Simulation summary

Q: What does r2SCAN give for orthorhombic WNbSi2 (Pmmm) (external pressure of 3 GPa)?
A: The density of states within about 0.2 eV of the Fermi energy is 0.521 states/eV per atom and the average band velocity magnitude at EF is 6.869 10⁵ m/s.

Task: estimate the HSE06 result for cubic AlSb (F-43m) (at the lattice parameters of GaSb).
Answer: calculated minimum vertical band gap 2.065 eV
When unstrained AlSb (zincblende, F-43m) is measured, the smallest direct gap is 2.22 eV.

Q: What does rev-vdW-DF2 give for tetragonal YCaSbS (P4/mmm)?
A: The ΔEf is -1.67 eV atom⁻¹.

Task: estimate the WC result for orthorhombic Ni2CoMn (Pmmm) (-2.4% uniaxial strain parallel to [100]).
Answer: calculated VBM–CBM gap 0.00 eV

Task: estimate the LDA result for Al2Ti5C3 MAX phase (ε_biax = +1% in the (0001) plane).
Answer: strain perpendicular to the (0001) plane -0.489 %

Q: What does LAK give for orthorhombic TaPb2ScO6 (Pmm2) (remark: doubtful: it includes the strain energy of another functional's geometry)?
A: The ΔEf is -2.68 eV atom⁻¹.

Q: What does PET-OMAD-S (machine-learned potential) give for hexagonal W3HfC2 (P6_3/mmc) (ε_biax = -1% in the (0001) plane)?
A: The mean atomic volume is 13.0 Å^3/atom.

Task: estimate the WC result for rhombohedral CdCO3 (R-3c) (at the lattice parameters of ZnCO3).
Answer: calculated minimum vertical band gap 4.314 eV

Q: What does PET-MAD-S 1.6 (machine-learned potential) give for WTi3Si4 (Pmm2) (+0.5% biaxial strain in the (001) plane)?
A: The mean atomic volume is 14.7 Å^3/atom.

Q: What does GW (G0W0 from PBE) give for layered perovskite Ta2SrLi2O7 (I4/mmm)?
A: The calculated minimum vertical band gap is 4.161 eV.
Experiment gives Ta2SrLi2O7 (Cmcm) an optical gap of 3.9 eV (roughly, at an unstated temperature, by diffuse reflectance, on a powder).

Q: What does PET-OMAD-S (machine-learned potential) give for orthorhombic Ga6P2AsSb3 (Pmm2)?
A: The mean atomic volume is 24.5 Å^3/atom.

Q: What does HSE06 give for orthorhombic FeSe (Cmme)?
A: The maximum spin magnetic moment on a single atom is 3.172 Bohr magnetons.